DFT (PBE) run on cubic perovskite sodium magnesium trifluoride (remark: doubtful: it includes the strain energy of another functional's geometry) finished: energy relative to the Pnma phase = 42.15 meV atom⁻¹
MACE-MPA-0 (machine-learned potential) run on wurtzite MgO (space group P63mc), +3% biaxial strain in the (11-20) plane finished: lowest optical phonon frequency at Γ (imaginary shown as negative) = 164.8 cm^-1
DFT (r2SCAN) run on monoclinic Ga3Al3As2Sb4 (space group Cm), (100) biaxial strain, ε∥ = -2.4%, ε⊥ = 0 finished: me* = 0.15 m0
DFT (PBEsol) run on monoclinic ordered Sn0.75Ge0.25O2 (space group C2/m), uniaxial strain ∥ [010]: -2.4% finished: directional harmonic mean hole mass ⟨1/mh*⟩⁻¹ = 1.442 m0, total energy per atom referenced to zero strain = 7.080 meV atom⁻¹, uniaxial stress (tension positive) = -8.180 GPa
DFT (r2SCAN) run on CO2 (space group P6222) finished: cell length a = 4.246 Å, c = 4.623 Å, calculated density = 3.036 g/cc, average nearest-neighbor distance ⟨dNN⟩ = 1.384 Å, distance from carbon to the closest atom in its first coordination shell = 1.384 Å, longest C–neighbour distance in the first coordination sphere = 1.384 Å; vs measured: CO2 (dry ice, Pa-3): density 1560 kg/m³
DFT (LDA) run on Mo3ReSe8 (space group Pmm2), on the lattice of Mo3ReS8 finished: electronic density of states near the Fermi level (within about 0.4 eV) = 0.228 states/eV per atom
DFT (PBE) run on orthorhombic NiCu3Al4 (space group Pmmm), uniaxial strain ∥ [100]: +3.6% (remark: doubtful: the k-mesh, or the interpolation on it, may be too coarse) finished: electronic density of states near the Fermi level (within about 0.2 eV) = 0.205 states/eV per atom
DFT (LDA) run on BaPb3 (space group R-3m), -2% uniaxial strain along [0001] finished: average volume per atom = 31 Å³ per atom
DFT (PBE) run on příbramite (CuSbSe2) (space group Pnma), +2.4% biaxial strain in the (010) plane, other dimensions held finished: total energy per atom referenced to zero strain = 6.541 meV atom⁻¹, mean biaxial stress (tension positive) = 1.701 GPa
DFT (r2SCAN) run on Mg3Ti2O7 (space group Cmc21) finished: computed bandgap energy = 3.3 eV
optB88-vdW run on hexagonal ordered Ge0.5Si0.5C (space group P-6m2), P = 8 GPa finished: average volume per atom = 13 Å³ per atom
PET-OMat-S (machine-learned potential) run on rhombohedral ordered PbS0.5Se0.5 (space group R-3m) finished: E_f = -0.6 eV atom⁻¹
DFT (PBEsol) run on Y2Sc5GaN8 (space group P4/mmm), -2% biaxial strain in the (001) plane (remark: doubtful: the gap is so narrow that the bands may be crossed or inverted) finished: computed Eg^dir = 0.025 eV
DFT (PBEsol) run on rhombohedral ordered Zr0.75Ti0.25N (space group R-3m) finished: cell length a = 3.166 Å, c = 30.95 Å, calculated density = 6.999 g/cc, average nearest-neighbor distance ⟨dNN⟩ = 2.226 Å
rVV10 run on hexagonal CdPbSe2 (space group P-6m2) finished: electronic density of states near the Fermi level (within about 0.2 eV) = 0.375 states/eV per atom
rigid-ion Morse (force field) run on rutile tin(IV) oxide, +2% isotropic strain within the (001) plane (remark: without LO-TO splitting) finished: highest-frequency Γ mode without LO–TO splitting = 813 cm^-1; vs measured: unstrained SnO2 (rutile (cassiterite), P42/mnm): highest zone-centre phonon 773 cm⁻¹ (Raman)